r²SCAN gives wolframite-type ScTaO4 (P2/c) (-3% uniaxial strain along [010]) a strain-induced change in total energy of 5.907 meV/atom and a uniaxial stress σ (positive in tension) of -5.404 GPa.

PET-OMAD-S (machine-learned potential) predicts that TiRuPtAl (P4mm) (remark: without LO-TO splitting) has a top zone-centre optical mode of 388 1/cm.

r²SCAN gives SrBi$_2$SnO$_6$ (R3) an atomic volume of 15.6 Å³/atom.

PET-MAD-S 1.6 (machine-learned potential) predicts that Sr$_6$CuN (C2/m) has a frequency of the lowest Γ-point optical mode (negative values denote imaginary frequencies) of 57.38 1/cm.

MS-PBEl gives TaRu$_3$ (P6$_3$/mmc) an atomic volume of 14.5 Å³/atom.

rigid-ion Morse (force field) predicts that alpha-PbO2-type GeO2 (Pbcn) (+1.5% biaxial strain in the (001) plane, other dimensions held) has a strain-induced change in total energy of 7.334 meV/atom and an average in-plane stress (σ$_{xx}$ + σ$_{yy}$)/2 (tensile > 0) of 7.969 GPa.

GGA-PBEsol predicts that Mn5Si (R32) has an atomic volume of 10.5 Å³/atom.

EAM (force field) predicts that Zr$_6$CuAg (Pm$\bar{3}$) (remark: without LO-TO splitting) has a top zone-centre optical mode of 301 1/cm.

r²SCAN predicts that Sc$_3$ZnAl$_2$ (P4/mmm) (-3% biaxial strain in the (110) plane) has a N(E) within ~0.2 eV of E$_F$ of 0.503 states/eV per atom, a strain-induced change in total energy of 22.69 meV/atom and an average in-plane stress (σ$_{xx}$ + σ$_{yy}$)/2 (tensile > 0) of -6.778 GPa.

DD-RSH-CAM gives Sr$_3$Sc$_2$Ag$_2$O$_5$Se$_2$ (I4/mmm) a calculated electronic band gap of 2.98 eV. Experimentally, it has a band gap of 2.4 eV (polycrystal, 295 K, diffuse reflectance).

PET-MAD-S 1.6+D3(BJ) (machine-learned potential) predicts that Al$_5$C$_3$N (P6$_3$mc) (+1% biaxial strain in the (0001) plane) has a strain-induced change in total energy of 2.786 meV/atom and an average in-plane stress (σ$_{xx}$ + σ$_{yy}$)/2 (tensile > 0) of 3.967 GPa.

r²SCAN gives La5In (P4/mmm) an E$_f$ of -0.19 eV/atom.

evGW0@r2SCAN predicts that SrBa2PbTeSe3 (Pm) has a calculated electronic band gap of 3.23 eV.

LDA gives delafossite CuGaO2 (R-3m) (+1% biaxial strain in the (10-10) plane, other dimensions held) a frequency of the lowest Γ-point optical mode (negative values denote imaginary frequencies) of 124.2 1/cm.

HSE06 gives Sc$_2$SbAsO$_6$ (R3m) (+0.8% biaxial strain in the (10-10) plane) a frequency of the lowest Γ-point optical mode (negative values denote imaginary frequencies) of 73.92 1/cm.

r2SCAN+rVV10 predicts that ordered W$_{0.75}$Mo$_{0.25}$Se$_{0.5}$Te$_{1.5}$ (P3m1) (-1.2% uniaxial strain along [1-100]) has a frequency of the lowest Γ-point optical mode (negative values denote imaginary frequencies) of 15.34 1/cm.